SevenNet-l3i5 (machine-learned potential) predicts that Sc2CO [R3m] has an average volume per atom of 14.8 Å³/atom.

PET-MAD-S 1.6 (machine-learned potential) gives ordered Ba₀.₂₅Sr₀.₇₅Pb [Cm, #8] (biaxial ε_∥ = -0.5%, (001) plane) an average volume per atom of 37.9 Å³/atom.

PBE+D3(BJ) gives Bi2Sb2Se3Te3 [Cm] (-3% biaxial strain in the (001) plane) an average volume per atom of 28.9 Å³/atom.

PET-OMAD-S (machine-learned potential) gives MoTiC2 [P3m1] an average volume per atom of 11.7 Å³/atom.

MACE-MPA-0 (machine-learned potential) gives TaSi4C5 [Imm2] a bulk elastic modulus of 184 GPa.

HSE06 predicts that a 2D form of SSeSn has a calculated E_g of 1.70 eV.

MACE-MPA-0 (machine-learned potential) gives CuO₈Zn₇ [Amm2, #38] a lowest optical-branch frequency at the BZ center (negative for an imaginary mode) of 69.98 cm^-1.

r2SCAN+rVV10 predicts that TaW2MoS8 [P3m1] (remark: doubtful: it includes the strain energy of another functional's geometry) has a ΔH_f of -1.05 eV per atom.

SevenNet-l3i5+D3(BJ) (machine-learned potential) predicts that ordered In₀.₅Ga₀.₅Se [R3m, #160] (biaxial ε_∥ = -2.4%, (0001) plane) has an average volume per atom of 26.0 Å³/atom.

As measured, Te (P3121) has a volume of 34.00 Å³/atom (diffraction). LDA predicts that t-Te has an average volume per atom of 32.1 Å³/atom.

PBE predicts that Li2GeWO6 [R-3] (+3.6% biaxial strain in the (10-10) plane, other dimensions held) has a calculated E_g^dir of 2.699 eV.

PBEsol predicts that Br₆K₅Rb [C2/m, #12] has a ΔH_f of -1.86 eV per atom.

PBEsol predicts that B4 MgSe ([0001]–[11-20] shear strain: +5.4%) has an ε_s of 7.3.

LDA predicts that CCr [I4/mmm, #139] (at the lattice parameters of CrN) has an electronic density of states near the Fermi level (within about 0.4 eV) of 1.027 states/eV per atom and a maximum local spin moment of 0.002 μ_B.

B3LYP predicts that HfO₆SnSr₂ [P4/m, #83] has a calculated E_g of 5.53 eV.

r2SCAN+D3(BJ) gives ordered SnSe₁.₂₅S₀.₇₅ [P3m1, #156] (remark: doubtful: it includes the strain energy of another functional's geometry) a ΔH_f of -0.49 eV per atom.

PBE predicts that Al₂BaHfO₆ [P4/mmm, #123] (remark: without LO-TO splitting) has a highest optical phonon frequency at Γ of 847 cm^-1.

PBEsol gives LuSbAs [C2] an a of 5.775 Å, a unit-cell parameter b of 5.637 Å, a unit-cell edge length c of 16.97 Å, a crystal density of 8.939 g/cm³, a mean nearest-neighbor separation of 2.793 Å and a conventional unit cell angle β of 90.08 deg.

Experiment gives unstrained Ge2Mo (phase not stated) a band gap of 0 eV (metallic, no gap). PBE gives beta-Ge₂Mo ((001) biaxial strain, ε_∥ = +1%, ε_⊥ = 0) a calculated E_g of 0.00 eV.

LDA gives AlGa₂InSe₆ [Cm, #8] a ΔH_f of -0.58 eV per atom.

r2SCAN+D3(BJ) gives InGaAlSb3 [P3m1] a bulk elastic modulus of 51 GPa.

PBEsol+D3 gives BiCsF₆ [R-3, #148] ([1-100]–[0001] shear strain: +5.4%) a calculated E_g of 2.38 eV.

PBEsol predicts that ordered Sc₀.₇₅In₀.₂₅N [R-3m, #166] has a hole effective mass (harmonic mean over directions) of 0.387 m₀.

LDA predicts that α-GeTe has a calculated E_g^dir of 0.555 eV.

HSE06 predicts that ordered Si₁.₅Ge₁.₅N₄ [R3, #146] has a calculated E_g of 4.52 eV.

LDA gives Ca2TiSnO6 [I4/m] (on the lattice of Sr2TiSnO6) a calculated E_g^dir of 2.743 eV.

rev-vdW-DF2 predicts that HfZr2VTe8 [P3m1] has a crystal density of 6.972 g/cm³, a mean nearest-neighbor separation of 2.851 Å, an a of 3.877 Å, a unit-cell edge length c of 26.22 Å and a ⟨d⟩ from the Te site to its 3 NNs of 2.851 Å.

TPSS gives β-MoSi2 [P6222] (+3.6% biaxial strain in the (0001) plane) (remark: doubtful: the gap is so narrow that the bands may be crossed or inverted) a calculated E_g^dir of 0.389 eV.

SevenNet-0 (machine-learned potential) predicts that In3PAsBi [Pm] (+0.8% biaxial strain in the (001) plane) has an average volume per atom of 32.0 Å³/atom.

PBEsol gives Ca₂MgO₆Zn₃ [R3, #146] (biaxial ε_∥ = -2%, (0001) plane) a hole effective mass (harmonic mean over directions) of 1.974 m₀.

rev-vdW-DF2 predicts that ordered GaSe₀.₇₅S₀.₂₅ [P3m1, #156] has a ΔH_f of -0.59 eV per atom.

PBE gives O₁₃Pb₄Sb₂Ti₂ [Imm2, #44] (biaxial ε_∥ = +0.75%, (100) plane) an a of 7.391 Å, a unit-cell parameter b of 7.533 Å, a unit-cell edge length c of 10.67 Å, a crystal density of 7.691 g/cm³, a mean nearest-neighbor separation of 2.062 Å and a shortest Pb–X distance (X in the first shell) of 2.307 Å.